Bulk modulus: calculated and measured

1T-ZrS2
- measured: 32.7 GPa (powder, synchrotron XRD without pressure medium)
- calculated, PET-OMat-S+D3(BJ) (machine-learned potential): 41.22 GPa
- calculated, rev-vdW-DF2: 37.26 GPa
- calculated, r²SCAN+D4: 34 GPa
- calculated, DFT (LDA): 45.7 GPa
- calculated, DFT (r2SCAN): 27 GPa

orthorhombic Sb2Se3 (Pnma)
- measured: 30 GPa (powder, pressure-volume equation of state)
- calculated, DFT (r2SCAN): 19 GPa
- calculated, r²SCAN+rVV10: 26 GPa
- calculated, r²SCAN+D4: 24 GPa

LiLuF4 (I41/a)
- measured: 85 GPa (tetragonal I4_1/a, Birch-Murnaghan fit to experimental P-V data)
- calculated, DFT (r2SCAN): 93 GPa
- calculated, DFT (PBE): 81.7 GPa
- calculated, DFT (LDA): 103 GPa
- calculated, hybrid DFT (HSE06): 88.3 GPa
- calculated, DFT (PBEsol): 88.9 GPa

Zn(IO3)2 (P21)
- measured: 21.6 GPa (powder, high-pressure X-ray diffraction)
- calculated, DFT (r2SCAN): 36.7 GPa
- calculated, r²SCAN+rVV10: 44 GPa
- calculated, r²SCAN+U+rVV10: 43.5 GPa
- calculated, r²SCAN+U: 37 GPa

CeB6 (Pm-3m)
- measured: 182 GPa (simple cubic hexaboride, 300 K, Brillouin scattering)
- measured: 166 GPa (simple cubic hexaboride, 300 K, x-ray diffraction under pressure)
- measured: 168 GPa (single crystal, 200 K, ultrasonic)
- measured: 191 GPa (from measured elastic constants)
- calculated, DFT (r2SCAN): 177.3 GPa
- calculated, vdW-DF2: 159 GPa
- calculated, DFT (PBEsol): 179 GPa
- calculated, DFT (LDA): 187.8 GPa
- calculated, PBE+D3: 176 GPa

Li2RhO3 (C2/m)
- measured: 100.4 GPa (monoclinic honeycomb, low-pressure phase, 300 K, high-pressure powder XRD)
- calculated, DFT (r2SCAN): 114 GPa

Os2B3 (P63/mmc)
- measured: 397 GPa (powder, synchrotron XRD in a diamond anvil cell to 358 GPa)
- calculated, DFT (r2SCAN): 356 GPa
- calculated, DFT (PBEsol): 356.9 GPa
- calculated, hybrid DFT (HSE06): 371.1 GPa
- calculated, PET-OMAD-S (machine-learned potential): 329.9 GPa
- calculated, DFT (PBE): 339 GPa

LuB12 (Fm-3m)
- measured: 224.9 GPa (experimental value quoted from Czopnik et al.)
- calculated, DFT (r2SCAN): 225 GPa

defect chalcopyrite ZnAl2Se4
- measured: 43.7 GPa (defect chalcopyrite, second-order Birch-Murnaghan fit, high-pressure X-ray diffraction)
- calculated, DFT (PBEsol): 42.69 GPa
- calculated, DFT (LDA): 47.42 GPa
- calculated, r²SCAN+rVV10: 47 GPa
- calculated, DFT (r2SCAN): 45 GPa
- calculated, DFT (PBE): 38.16 GPa

monazite NdPO4
- measured: 127 GPa (polycrystal)
- calculated, PBE0: 122 GPa
- calculated, DFT (PBEsol): 124 GPa
- calculated, DFT (r2SCAN): 126 GPa
- calculated, DFT (LDA): 137 GPa
- calculated, hybrid DFT (HSE06): 121 GPa

KI (Pm-3m)
- measured: 24.2 GPa (8-coordinate, high-pressure phase)
- measured: 10.1 GPa (CsCl structure, high-pressure phase, equation-of-state fit extrapolated to zero pressure, high-pressure X-ray diffraction)
- calculated, DFT (PBE): 12.47 GPa
- calculated, PET-OMAD-S (machine-learned potential): 14 GPa
- calculated, DFT (PBEsol): 14.67 GPa
- calculated, DFT (r2SCAN): 14.76 GPa
- calculated, DFT (LDA): 19.06 GPa

B20 CoSi (P213)
- measured: 207 GPa
- calculated, DFT (r2SCAN): 247 GPa
- calculated, DFT (PBE): 219.2 GPa
- calculated, hybrid DFT (HSE06): 208 GPa
- calculated, DFT (PBEsol): 242 GPa
- calculated, the RPA on the bulk modulus (on r²SCAN's orbitals): 231 GPa